Computed values

With PBEsol, we obtain for tetragonal HfZrC2 (space group P4/mmm) a phonon-limited resistivity at 300 K of 15.7 μΩ cm.
With r2SCAN, we obtain for B2 MgLa a phonon-limited resistivity at 300 K of 60.5 μΩ cm.
Calculations on NaCl-type lanthanum monosulphide (-0.8% biaxial strain in the (001) plane) with PBEsol yield a phonon-limited resistivity at 300 K of 13.7 μΩ cm. Experiment gives unstrained LaS (Fm-3m) a resistivity of 25 μΩ cm (295 K).
Calculations on metallic silver with r2SCAN yield a phonon-limited resistivity at 300 K of 1.8 μΩ cm. Experimentally, Ag (Fm-3m) has a resistivity of 1.6 μΩ cm (bulk).
With PBEsol, we obtain for tetragonal NbMoGe4 (space group P4/mmm) a phonon-limited resistivity at 300 K of 22.0 μΩ cm.
With PBEsol, we obtain for trigonal RhAgCu2 (space group P3m1) a phonon-limited resistivity at 300 K of 9.8 μΩ cm.
Calculations on hexagonal close-packed lutecium with PBEsol yield a phonon-limited resistivity at 300 K of 38.3 μΩ cm. In the lab, it shows a resistivity of 58.2 μΩ cm (hexagonal, 290 to 300 K).
Calculations on α-nickel sulphide (-0.8% uniaxial strain along [1-100]) with PBEsol yield a phonon-limited resistivity at 300 K of 40.7 μΩ cm.
With r2SCAN, we obtain for hexagonal LaAlSi (space group P-6m2) a phonon-limited resistivity at 300 K of 35.7 μΩ cm.
With PBEsol, we obtain for rock-salt scandium monoantimonide (-0.5% biaxial strain in the (110) plane) a phonon-limited resistivity at 300 K of 15.0 μΩ cm.
With PBEsol, we obtain for bct indium metal (+1.5% shear strain between [001] and [100]) a phonon-limited resistivity at 300 K of 7.6 μΩ cm. Experimentally, unstrained In (I4/mmm) has a resistivity of 8.33 μΩ cm (273 K).
With r2SCAN, we obtain for tetragonal AgAl3 (space group I4/mmm) a phonon-limited resistivity at 300 K of 6.0 μΩ cm.
Calculations on purple plague (gold dialuminide) (+1% biaxial strain in the (001) plane) with r2SCAN yield a phonon-limited resistivity at 300 K of 6.1 μΩ cm. Experiment gives unstrained AuAl2 (face-centred cubic, Fm-3m) a resistivity of 7.9 μΩ cm.
Calculations on L12 Zr3Al (at 6 GPa) with r2SCAN yield a phonon-limited resistivity at 300 K of 32.1 μΩ cm. As measured, Zr3Al (Pm-3m) at ambient pressure has a resistivity of 93 μΩ cm (293 K).
Calculations on AlB2-type zirconium boride with r2SCAN yield a phonon-limited resistivity at 300 K of 5.2 μΩ cm. As measured, it has a resistivity of 9.2 μΩ cm (hexagonal).
Calculations on tetragonal Ru2GeSi (space group P4/mmm) with PBEsol yield a phonon-limited resistivity at 300 K of 4.9 μΩ cm.
Calculations on anti-CdI2-type dititanium monoxide with PBEsol yield a phonon-limited resistivity at 300 K of 23.2 μΩ cm.
With r2SCAN, we obtain for B2 RhAl (space group Pm-3m) (at 6 GPa) a phonon-limited resistivity at 300 K of 3.8 μΩ cm.
With PBEsol, we obtain for Ni3Si (space group Pm-3m) (remark: doubtful) a phonon-limited resistivity at 300 K of 36.2 μΩ cm. As measured, it has a resistivity of 93 μΩ cm (293 K).
With PBEsol, we obtain for tetragonal HfTiN2 (space group P4/mmm) (1 + 1 superlattice) (remark: doubtful) a phonon-limited resistivity at 300 K of 19.2 μΩ cm.
Calculations on Nb2CSn MAX phase (space group P6_3/mmc) with PBEsol yield a phonon-limited resistivity at 300 K of 14.8 μΩ cm. In the lab, it shows a resistivity of 58 μΩ cm (300 K).
Calculations on tetragonal ZrTaC2 (space group P4/mmm) with r2SCAN yield a phonon-limited resistivity at 300 K of 20.5 μΩ cm.
Calculations on K (space group Im-3m) with PBEsol yield a phonon-limited resistivity at 300 K of 5.8 μΩ cm. When it is measured, the resistivity is 6.15 μΩ cm (273 K).
With PBEsol, we obtain for hexagonal titanium (space group P6/mmm) (+1% uniaxial strain along [1-100], other dimensions held) a phonon-limited resistivity at 300 K of 53.9 μΩ cm. When unstrained Ti (P63/mmc) is measured, the resistivity is 43 μΩ cm (295 K).
With r2SCAN, we obtain for tetragonal NbRe2 (space group I4/mmm) a phonon-limited resistivity at 300 K of 14.8 μΩ cm.
With r2SCAN, we obtain for CsCl-type TaMo a phonon-limited resistivity at 300 K of 4.7 μΩ cm.
Calculations on rhombohedral yttrium hypocarbide (space group R-3m) with r2SCAN yield a phonon-limited resistivity at 300 K of 59.7 μΩ cm. Experiment gives it a resistivity of 217 μΩ cm (polycrystal, 300 K).
With PBEsol, we obtain for hexagonal Ti2AlN (space group P6_3/mmc) (-1.2% biaxial strain in the (0001) plane) a phonon-limited resistivity at 300 K of 17.0 μΩ cm. Experiment gives unstrained Ti2AlN (P63/mmc) a resistivity of 34.3 μΩ cm (300 K, residual resistivity ratio 2.8).
With PBEsol, we obtain for D019 MoRh3 a phonon-limited resistivity at 300 K of 17.6 μΩ cm.
With PBEsol, we obtain for rock-salt NbC (space group Fm-3m) a phonon-limited resistivity at 300 K of 18.0 μΩ cm. Measurements on NbC (Fm-3m) find a resistivity of 35 μΩ cm (298 K).
With PBEsol, we obtain for trigonal TaMoCO (space group P3m1) (on the lattice of TaMoCN) a phonon-limited resistivity at 300 K of 66.0 μΩ cm.
Calculations on cubic Mo3Ag (space group Pm-3n) with PBEsol yield a phonon-limited resistivity at 300 K of 31.6 μΩ cm.